First-principles data

crystal; space group; system; expt.; functional; remark; calculated electronic band gap [eV]
hexagonal TaW₂MoN₄; #187; (112̄0) face, 7.1 Å thick layer; -; HSEsol+SOC; -; 0.00
V5Mo; C2/m; (110) surface, 11.0 Å film; -; optB86b-vdW; -; 0.00
monoclinic Cs₂SiH₂F₄; #12; (010) face, 8.8 Å thick layer; -; HSE06; -; 4.96
bct Sn; I4/mmm; (001) surface, 16.9 Å film; bulk Sn (α): band gap 0.0 eV (300 K, direct); HSE06; -; 0.00
orthorhombic ordered Hg₀.₂₅Zn₀.₇₅S₀.₂₅Te₀.₇₅; #38; (010) face, 8.5 Å thick layer; -; HSE06; -; 1.06
monoclinic HgGeSe; #11; (010) face, 7.9 Å thick layer; -; HISS+SOC; -; 0.89
orthorhombic ordered BaYSb₀.₇₅As₀.₂₅; #38; -; -; vdW-DF-C09; -; 0.00
SrMgAg2In2; P-3m1; -; -; WC; -; 0.00
monoclinic TiSbSe₄; #12; sheet, 1-layer; -; LDA; -; 0.00
tetragonal Sc₃Pd₂; #123; (101) face, 12.8 Å thick layer; -; HSE06; -; 0.00
ScZrSe; -; (101) film, about 10 Å thick (on the ordered crystal's own axes), with Ga for the outermost Sc; -; r2SCAN; -; 0.00
tetragonal CeIrGe₃; #107; (100) face, 8.7 Å thick layer; bulk CeIrGe3 (I4mm): band gap 0 eV (a metal, no gap); PBEsol; -; 0.00
RuIrCo₃; -; (010) film, ~7 Å thick, indexed on the ordered crystal's axes; -; PBEsol; -; 0.00
monoclinic Sn₂CdSeTe₂; #5; -; -; HSE06; -; 0.00
rhombohedral KIrF₆; #166; (112̄0) face, 11.4 Å thick layer; -; r²SCAN+rVV10; doubtful: the gap is so narrow that the bands may be crossed or inverted; 0.10
BaPt2GeBi; P21/m; (100) surface, 9.5 Å film; -; SCAN+rVV10; -; 0.00
W2IrRh; -; (110) film, about 8 Å thick, with Co for the outermost Rh; -; HSE06; -; 0.00
ZrPt7Ge2; I4/mmm; -; -; PBEsol; -; 0.00
monoclinic SrCu₃Ge₂; #12; (110) face, 11.6 Å thick layer; -; PBEsol; -; 0.00
SrNbIr; P4/nmm; (100) surface, 9.1 Å film; -; r2SCAN; -; 0.00
La2AgSn2; P4/mbm; (100) surface, 11.4 Å film; -; HSE06; -; 0.00
CaOCl; C2/m; sheet, 1 layer; -; HISS; -; 6.28
monoclinic MoRuNi; #11; -; -; PBEsol; -; 0.00
TiTe; P4/nmm; sheet, 4 layers; -; rVV10; -; 0.00